Computed values

FePdS2 (P-6m2) was studied in PBEsol, where its volume per atom equals 15 Å³/atom.
Within PET-OMat-S (machine-learned potential), GeTa4C4Sn (I-4) is found to have a Hill-averaged shear modulus G_H of 14.30 GPa, a Young's modulus E in the Hill approximation of 41.33 GPa, an elastic stiffness constant C11 of 160.2 GPa, an elastic stiffness constant C12 of 114.1 GPa, an elastic stiffness constant C13 of 111.7 GPa and an elastic stiffness constant C33 of 141.9 GPa.
Within LDA+SOC, AuBe5-type UNi5 ((001)-plane biaxial strain: +3%) is found to have a volume per atom of 12 Å³/atom.
Within HSE06, Fe6InGe (P4/mmm) (same cell size and shape as Fe6AlGe) is found to have a density of states within about 0.2 eV of the Fermi energy of 0.326 states/eV per atom, a spin polarisation of the electronic states near the Fermi level of -25.68 % and a largest local spin magnetic moment μ_spin of 3.004 Bohr magnetons.
Within r2SCAN-L, Sr2Zn3Al5 (P-4m2) ((110)-plane biaxial strain: +1.5%) is found to have a volume per atom of 21 Å³/atom.
Within r2SCAN+rVV10, Fe2Ni9Ge (P4/mmm) is found to have a total magnetic moment per atom of 1.0 μB/atom.
LiLuF4 (P2/c) was studied in r²SCAN (remark: doubtful: it includes the strain energy of another functional's geometry), where its ΔE (vs. I41/a phase) equals 18.82 meV/atom.
RbLi2AsCl6 (R-3) was studied in mBEEF, where its effective mass of electrons equals 1.62 m₀.
TaPtGe (P21/m) was studied in MS-PBEl, where its calculated VBM–CBM gap equals 0.0 eV.
Au3AlSbAs (P21/m) was studied in HSE06, where its density of states within about 0.4 eV of the Fermi energy equals 0.303 states/eV per atom.
Within SG4, BaPd2AsSb (I4/mmm) (shear strain of +4.5% between the [001] and [110] directions) is found to have a density of states within about 0.2 eV of the Fermi energy of 0.456 states/eV per atom.
Within LDA, Mn2SnSe4 (I-42m) (same cell size and shape as Mn2GeSe4) is found to have a total magnetic moment per atom of 0.0 μB/atom.
SnPtS4 (P-4m2) was studied in PET-OMat-S (machine-learned potential), where its volume per atom equals 23 Å³/atom.
CuPN2 (I-42d) was studied in vdW-DF2, where its B_0 equals 174 GPa.
Within rev-vdW-DF2, HfMoVTe6 (P3m1) is found to have a crystallographic density D_x of 7.652 g/cm^3, an average nearest-neighbor distance of 2.777 Å, a unit-cell edge length a of 3.725 Å, a unit-cell edge length c of 19.70 Å and an average nearest-neighbor distance at the 6-coordinate Mo site of 2.767 Å.
Within LDA, CsRbRhCl4Br2 (I-4m2) is found to have a density of states within about 0.2 eV of the Fermi energy of 0.953 states/eV per atom, a spin polarisation of the electronic states near the Fermi level of -52.40 % and a largest local spin magnetic moment μ_spin of 0.556 Bohr magnetons.
Mn2GeSe4 (I-42m) (uniaxially strained by -2.4% along [001]) was studied in r²SCAN (remark: doubtful: it relaxed to a cell whose proportions differ from the given one's by over 8%), where its volume per atom equals 26 Å³/atom. Experiment gives unstrained Mn2GeSe4 (Pnma) a volume of 23.35 Å³/atom (diffraction).
ordered Cd0.4Hg0.6S0.4Te0.6 (Cm) was studied in r²SCAN, where its heat of formation equals -0.4 eV/atom.
RuZn4Cd2 (I4/mmm) was studied in PBEsol+SOC, where its calculated VBM–CBM gap equals 0.0 eV.
LaSn2BiO6 (R-3) was studied in LAK, where its calculated minimum direct band gap equals 1.756 eV.
Within r2SCAN+D4, Li6UO6 (R-3m) ((0001)-plane biaxial strain: +1%) is found to have a strain-induced change in total energy of 1.338 meV/atom and a mean biaxial stress (tension positive) of 1.866 GPa.
Y2SeO6 (I-42m) was studied in AM05, where its effective mass of electrons equals 0.95 m₀.
Within BLYP, Cs2IrCl2Br4 (I4/mmm) is found to have a total magnetic moment per atom of 0.1 μB/atom.
Hf3IrPdIn3 (P-6) ((11-20)-plane biaxial strain: +2%) was studied in r²SCAN, where its volume per atom equals 20 Å³/atom.